| formula | symmetry | system | theory | volume [Å³/atom] | observed |
|---|---|---|---|---|---|
| NaCl-type tin selenide | - | -3% uniaxial strain parallel to [111] | PET-OMat-S (machine-learned potential) | 27.6 | unstrained SnSe (Fm-3m): volume 27.27 Å³/atom (diffraction) |
| tungsten mononitride (WN) | Pnma | - | r2SCAN | 10.2 | WN (P-6m2): volume 10.23 Å³/atom (diffraction) |
| AuPS2 | Pm | - | rVV10 | 22.8 | - |
| AlPd2Ta | Cmmm | - | PET-OMAD-S (machine-learned potential) | 14.9 | - |